{"formula": "AgAlGeSe4", "sg": "I-4, no. 82", "xc": "WC", "hole effective mass (harmonic mean over directions) [m₀]": 0.283}
{"formula": "B4P2NSb", "sg": "P-4m2, no. 115", "xc": "DFT-r2SCAN", "D_calc [g cm⁻³]": 4.323, "average nearest-neighbor distance [Å]": 1.915, "unit-cell edge length a [Å]": 3.201, "lattice constant c [Å]": 9.035, "avg. NN distance at the N site (4 neighbors) [Å]": 1.812}
{"formula": "HfO2", "sg": "C2/m", "xc": "MS0", "calculated band gap Eg [eV]": 4.98, "experiment": "HfO2 (phase not stated): band gap = 5.8 eV"}
{"formula": "CuAgCdSiS2Te2", "sg": "C2, no. 5", "xc": "DFT-PBEsol", "lowest zone-center optical phonon frequency (negative if imaginary) [cm^-1]": 26.07}
{"formula": "Ti3TaNb2W3Al3", "sg": "Imm2, no. 44", "case": "(001) in-plane biaxial strain of +1%", "xc": "DFT-r2SCAN", "lowest zone-center optical phonon frequency (negative if imaginary) [cm^-1]": 80.09}
{"formula": "Mg2ScGe", "sg": "P4/mmm, no. 123", "xc": "PET-OMat-S (machine-learned potential)", "elastic stiffness coefficient c44 [GPa]": 49.57, "Hill-averaged Poisson ratio": 0.202, "longitudinal acoustic velocity (polycrystalline average) [km/s]": 5.799, "transverse wave speed cT in a polycrystalline solid [km/s]": 3.542, "elastic Debye temperature θD [K]": 430.2}
{"formula": "Hf2MoPd", "sg": "P4/mmm", "xc": "DFT-HSE06", "elastic stiffness coefficient c13 [GPa]": 97.52, "elastic stiffness coefficient c33 [GPa]": 253.8, "elastic stiffness coefficient c44 [GPa]": 42.46, "Hill-averaged Poisson ratio": 0.343, "longitudinal acoustic velocity (polycrystalline average) [km/s]": 4.262, "transverse wave speed cT in a polycrystalline solid [km/s]": 2.084}
{"formula": "ZrNbRuN3", "sg": "P6322, no. 182", "xc": "DFT-PBEsol", "elastic stiffness coefficient c33 [GPa]": 632.9, "elastic stiffness coefficient c44 [GPa]": 128.7, "Hill-averaged Poisson ratio": 0.312, "longitudinal acoustic velocity (polycrystalline average) [km/s]": 7.317, "transverse wave speed cT in a polycrystalline solid [km/s]": 3.821, "elastic Debye temperature θD [K]": 576.9}
{"formula": "NaSc2BiO6", "sg": "R3, no. 146", "xc": "DFT-r2SCAN", "cell volume per atom [Å3/atom]": 12.7}
{"formula": "Pd2CuSn", "sg": "P4/mmm, no. 123", "xc": "DFT-r2SCAN", "ΔEf [eV atom⁻¹]": -0.36}
{"formula": "Pt4Ag", "sg": "R-3m, no. 166", "xc": "DFT-r2SCAN", "density of electronic states g(E) within roughly 0.2 eV on either side of the Fermi level [states/eV per atom]": 1.231}
{"formula": "Ti4Zn", "sg": "I4/mmm", "case": "+2.4% biaxial strain in the (100) plane", "xc": "DFT-HSE06", "cell volume per atom [Å3/atom]": 17.2}
{"formula": "ordered Al0.5Ga0.5P0.5Sb0.5", "sg": "Pmc21, no. 26", "xc": "PET-MAD-S 1.6 (machine-learned potential)", "cell volume per atom [Å3/atom]": 24.5}
{"formula": "SbPO5", "sg": "P4/nmm, no. 129", "xc": "DFT-PBEsol", "VRH shear modulus G [GPa]": 87.98, "Hill-averaged Young's modulus [GPa]": 224.7, "elastic stiffness coefficient c11 [GPa]": 354.6, "elastic stiffness coefficient c12 [GPa]": 78.54, "elastic stiffness coefficient c13 [GPa]": 65.47, "elastic stiffness coefficient c33 [GPa]": 384.7}
{"formula": "CsClF6", "sg": "R-3m", "xc": "DFT-PBEsol", "VRH shear modulus G [GPa]": 4.44, "Hill-averaged Young's modulus [GPa]": 11.63, "elastic stiffness coefficient c11 [GPa]": 16.47, "elastic stiffness coefficient c12 [GPa]": 6.70, "elastic stiffness coefficient c13 [GPa]": 7.03}
{"formula": "BiNbO4", "sg": "Cmc21, no. 36", "xc": "DFT (LDA)", "hole effective mass (harmonic mean over directions) [m₀]": 1.387}
{"formula": "SrZnO2", "sg": "P3121, no. 152", "xc": "rigid-ion Morse (force field)", "cell volume per atom [Å3/atom]": 15.5, "experiment": "SrZnO2 (Pnma): volume = 13.90 Å³/atom (diffraction)"}
{"formula": "Pb3Sn3Se2Te4", "sg": "C2/m, no. 12", "xc": "HISS", "calculated minimum vertical band gap [eV]": 0.542}
{"formula": "Mn2AlB2 MAB phase", "xc": "optB88-vdW+SOC", "magnetization M [Bohr magnetons per atom]": 0.11}
{"formula": "Ag2AuCu", "sg": "P4/mmm, no. 123", "xc": "DFT-r2SCAN", "300 K lattice-scattering resistivity in the basal plane [μΩ cm]": 2.804, "phonon contribution to the c-axis resistivity at 300 K [μΩ cm]": 3.250, "electron-phonon coupling parameter": 0.192, "electron mean free path at 300 K [nm]": 30.82}
{"formula": "cubic perovskite BaPbO3", "xc": "rev-vdW-DF2", "cell volume per atom [Å3/atom]": 16.3, "experiment": "BaPbO3 (C2/m): volume = 15.47 Å³/atom (diffraction)"}
{"formula": "ordered BeZn1.5Cd0.5SeTe2", "sg": "C2, no. 5", "case": "-2% uniaxial strain parallel to [100]", "xc": "DFT-PBEsol", "calculated minimum vertical band gap [eV]": 1.222}
{"formula": "CaCu4P2", "sg": "R-3m, no. 166", "case": "(0001) in-plane biaxial strain of +1%", "xc": "PET-OMAD-S (machine-learned potential)", "lowest zone-center optical phonon frequency (negative if imaginary) [cm^-1]": 84.86}
{"formula": "Zr2TaSe4Te2", "sg": "C2/m, no. 12", "xc": "HSE06+D3(BJ)", "ΔEf [eV atom⁻¹]": -1.12}
{"formula": "Ta2AlCo5", "sg": "C222, no. 21", "xc": "DFT-PBEsol", "remark": "without LO-TO splitting", "highest Γ-point phonon frequency [cm^-1]": 388}
{"formula": "ScAl", "sg": "P21/m, no. 11", "xc": "DFT-HSE06", "density of electronic states g(E) within roughly 0.4 eV on either side of the Fermi level [states/eV per atom]": 0.742, "highest Gamma-point phonon wavenumber of the calculated cell [cm^-1]": 348.8}
{"formula": "Nb5W", "sg": "Cmmm, no. 65", "xc": "r2SCAN-L", "cell volume per atom [Å3/atom]": 17.7}
{"formula": "YPd2As2", "sg": "P-3m1", "xc": "AM05", "ΔEf [eV atom⁻¹]": -0.81}
{"formula": "ZrSi4C5", "sg": "P3m1, no. 156", "case": "lattice parameters set to TiSi4C5 values", "xc": "RS-DDH", "calculated band gap Eg [eV]": 1.59}
{"formula": "MgCuN", "sg": "P42/mmc, no. 131", "xc": "MACE-MPA-0 (machine-learned potential)", "elastic stiffness coefficient c44 [GPa]": 35.10, "Hill-averaged Poisson ratio": 0.296, "longitudinal acoustic velocity (polycrystalline average) [km/s]": 6.332, "transverse wave speed cT in a polycrystalline solid [km/s]": 3.410, "elastic Debye temperature θD [K]": 486.0}
{"formula": "NbMoGe2", "sg": "Imm2, no. 44", "xc": "DFT-PBEsol", "compression modulus [GPa]": 176}
{"formula": "BaNiIn", "sg": "P63/mmc, no. 194", "xc": "MACE-MPA-0 (machine-learned potential)", "ΔEf [eV atom⁻¹]": -0.14}